With DD-r²SCANH, we obtain for O2 Sr1 Zn1 (Cmcm, orthorhombic) a calculated bandgap energy of 4.96 eV. When O2 Sr1 Zn1 (Pnma) is measured, the band gap is 3.95 eV (nanostructure, optical absorption edge). With r²SCAN+D3(BJ)-ATM, we obtain for the neutral V_Hf defect (site 4 of 4) in ordered Hf0.875Zr0.125N (P-1, triclinic) (32 atoms per supercell, pure elements as reference) (remark: doubtful: it includes the strain energy of another functional's geometry) a formation energy of 1.59 eV. With PBEsol+SOC, we obtain for the (110) surface of Y2V2O7 (C2/m) (5.3 Å film) a largest atomic spin magnetic moment of 0.903 Bohr magnetons and a maximum absolute local orbital moment of 0.032 Bohr magnetons. Calculations on the (110) surface of ScHf4Rh5 (P4/mmm) (6.9 Å film) with DFT-r2SCAN yield an average nearest-neighbor distance of 2.714 angstrom, a z_max − z_min of the slab's atomic positions of 4.725 angstrom and a minimum distance between any two atoms of 2.604 angstrom. With DFT-HSE06, we obtain for the (001) surface of KBr3 (P-1) (14.0 Å film) an IP of 6.93 eV. With DFT-r2SCAN, we obtain for the Fe_Ru defect in P2 Ru4 Y1 (P42/mnm, tetragonal) (1/16 substitution) a substitutional energy of 0.17 eV. With r²SCAN+rVV10, we obtain for the neutral Mn_Ca defect in a sheet of Br6 Ca2 Mn1 (calculated in a cell of 27 atoms) a total spin magnetic moment of the cell of 20 Bohr magnetons and a largest atomic spin magnetic moment of 4.640 Bohr magnetons. With DFT-HSE06, we obtain for the Bi_Ge defect (next to 4 Ge, 1 Nb, 5 Si and 4 Ti) in Ge5 Nb1 Si3 Ti3 (P2, monoclinic) (1/15 substitution) a substitutional energy of 1.93 eV. Calculations on a Np1 Os2 Si2(100) slab (I4/mmm, tetragonal) (film thickness 4.1 Å) with DFT-r2SCAN (remark: doubtful) yield a work function of 4.48 eV. With MVS, we obtain for the neutral H_i defect in H1 Ta1 Te2 (R3m, rhombohedral) (calculated in a cell of 28 atoms) a calculated width of the largest electronic gap close to E_F of 1.455 eV and a calculated energy of the lowest unoccupied state relative to the highest occupied state of 0.000 eV. With r²SCAN+SOC, we obtain for La6 Rh1 Zn2 (P-62m, hexagonal) a N(E) within ~0.4 eV of E_F of 1.197 states/eV per atom. Calculations on the Bi_P defect (4-fold site) in CaBe2Ge2-type ThCo2P2 (1/12 substitution) with DFT-r2SCAN yield a N(E) within ~0.4 eV of E_F of 0.371 states/eV per atom, a degree of spin polarisation around E_F of 4.65 %, a total spin magnetic moment of the cell of 4.218 Bohr magnetons and a largest atomic spin magnetic moment of 1.003 Bohr magnetons. Calculations on Zn substituting for Ge in Ti4Co7Ge6 (Im-3m) (1 in 12) with DFT-HSE06 yield a substitutional energy of 0.49 eV. Calculations on the neutral V_Pt defect (next to 12 Pt) in Mo1 Pt7 (I4/mmm, tetragonal) (Pt-rich case, periodic cell with 40 atoms) with optB88-vdW (remark: doubtful: it includes the strain energy of another functional's geometry) yield a formation energy of 1.07 eV. Calculations on Ru2CoAl3 (P4/nmm) with DFT-PBEsol yield a min. optical phonon freq. at Γ (imag. as negative) of 116.1 cm⁻¹. With v2-sregTM, we obtain for an Al4 Ge2 La3(010) slab (C2/m, monoclinic) (film thickness 6.5 Å) a calculated bandgap energy of 0.00 eV. Calculations on Bi1 Hf1 O6 Sr2 (P21/c, monoclinic) with DFT-PBEsol (remark: without LO-TO splitting) yield a maximum zone-center phonon frequency (no LO-TO splitting) of 679 cm⁻¹. With DFT-HSE06, we obtain for the Al_Si defect (site 3 of 3) in ordered Si0.5Ge0.1Sn0.4 (I-4m2, tetragonal) (1/15 substitution) a calculated width of the largest electronic gap close to E_F of 0.605 eV and a calculated energy of the lowest unoccupied state relative to the highest occupied state of 0.000 eV. Calculations on B1 Ga1 La1 Ni3 (P-31m, trigonal) with DFT-r2SCAN yield a lattice parameter a of 5.353 angstrom and a c-axis lattice parameter of 6.602 angstrom. With DFT-r2SCAN, we obtain for the neutral P_i defect in As1 Ga3 P2 (C2/m, monoclinic) (36 atoms per supercell, pure elements as reference) a formation energy of 3.12 eV. Calculations on IrSF (P3m1) with SevenNet-l3i5+D3(BJ) (machine-learned potential) yield an average volume per atom of 16.1 Å³/atom. Calculations on the Te_S defect (site 2 of 4) in Hg3 S7 Zn4 (I-4m2, tetragonal) (1/14 substitution) with DFT-HSE06 yield a calculated width of the largest electronic gap close to E_F of 1.400 eV and a calculated energy of the lowest unoccupied state relative to the highest occupied state of 1.400 eV. Calculations on the (100) surface of ScNbPt2Sn2 (Pmn21) (8.8 Å film) with DFT-r2SCAN yield a conduction band minimum below the vacuum level of 4.08 eV. Calculations on the neutral V_Ga defect in Ga1 In2 P3 (Pmm2, orthorhombic) (24 atoms per supercell, pure elements as reference) with DFT-PBEsol (remark: doubtful) yield a formation energy of 4.18 eV.